Nb2Ru3In (space group P4/mmm) | DFT (r2SCAN) | formation energy -0.30 eV/atom
Sr₃Bi₂S₄Te₂ (space group No. 166) | r²SCAN+D4 (remark: doubtful: it includes the strain energy of another functional's geometry) | formation energy -1.52 eV/atom
Ti₃GeO₈ (space group No. 115) | DFT (LDA) (remark: doubtful: it includes the strain energy of another functional's geometry) | formation energy -3.01 eV/atom
Co₂CrTe₄ (space group No. 111) | BEEF-vdW (remark: not the ground state; doubtful) | formation energy 0.02 eV/atom
AgGaSe₂ (space group No. 84) | WC | formation energy -0.30 eV/atom [expt.: AgGaSe2 (I-42d): formation enthalpy -239.4 kJ/mol (298 K, EMF)]
Ta₃W₃N₄ (space group No. 99) | DFT-PBEsol | formation energy -0.79 eV/atom
ordered Cs₀.₅Li₀.₅AuF₄ (space group No. 44) | DFT (LDA) (remark: doubtful: it includes the strain energy of another functional's geometry) | formation energy -1.83 eV/atom
Ti₄AuInC₂ (space group No. 187) | DFT (r2SCAN) | formation energy -0.79 eV/atom
WNbCSn (space group No. 187) | PET-MAD-S 1.6 (machine-learned potential) | formation energy -0.14 eV/atom
ZrSn₃S₈ (space group No. 166) | PET-MAD-S 1.6 (machine-learned potential) | formation energy -0.82 eV/atom
CsAgSeF₆ (space group No. 149) | PBEsol+D3(BJ) | formation energy -1.82 eV/atom
MgZn₂O₃ (space group No. 71) | DFT-PBEsol | formation energy -1.87 eV/atom
BP (space group No. 166) | TM | formation energy -0.30 eV/atom [expt.: BP (F-43m): formation enthalpy -115.5 kJ/mol (298 K, fluorine combustion calorimetry)]
HfSn₂S₄Se₂ (space group No. 8) | r²SCAN+rVV10+SOC | formation energy -0.90 eV/atom
TiWAl (space group No. 107) | RPA@r²SCAN | formation energy -0.10 eV/atom
AgSF6 (space group Fm-3m) | hybrid DFT (HSE06) | formation energy -1.34 eV/atom
VTa₃Nb₂C₃ (space group No. 156) | DFT (LDA) | formation energy -0.57 eV/atom
In3AlAsSb3 (space group R3m) | DFT-PBEsol | formation energy -0.10 eV/atom
Ba₂PdO₄ (space group No. 65) | DFT (LDA) (remark: doubtful: it includes the strain energy of another functional's geometry) | formation energy -1.90 eV/atom
CdAlPSe (space group No. 160) | BEEF-vdW | formation energy -0.56 eV/atom
Al6P3SbAs2 (space group Cm) | DFT-PBEsol | formation energy -0.42 eV/atom
ordered Mg₀.₂Zn₀.₈O (space group No. 160) | hybrid DFT (HSE06) (remark: doubtful: it includes the strain energy of another functional's geometry) | formation energy -1.76 eV/atom
In₃P₂As (space group No. 31) | DFT (LDA) | formation energy -0.22 eV/atom
ordered Mg₀.₅Cd₀.₅Cu (space group No. 225) | DFT (r2SCAN) | formation energy -0.03 eV/atom
HgIn₄Bi₄Se (space group No. 160) | hybrid DFT (HSE06) | formation energy -0.12 eV/atom
Cs2KGaF6 (space group Fm-3m) | SevenNet-l3i5 (machine-learned potential) | formation energy -2.88 eV/atom
TiTaInC (space group No. 186) | TM | formation energy -0.68 eV/atom
ordered Cd₀.₂₅Zn₀.₇₅Se₀.₇₅Te₀.₂₅ (space group No. 160) | SevenNet-l3i5 (machine-learned potential) | formation energy -0.62 eV/atom
Sc₃In₄Si₂ (space group No. 189) | DFT-PBEsol | formation energy -0.31 eV/atom
ordered Mg₀.₆₂₅Hg₀.₃₇₅S (space group No. 156) | DFT (r2SCAN) | formation energy -1.12 eV/atom
FePtNi₂ (space group No. 123) | RPA@PBEsol (remark: doubtful: it includes the strain energy of another functional's geometry) | formation energy -0.22 eV/atom
RbMgBi (space group No. 129) | BLYP | formation energy -0.61 eV/atom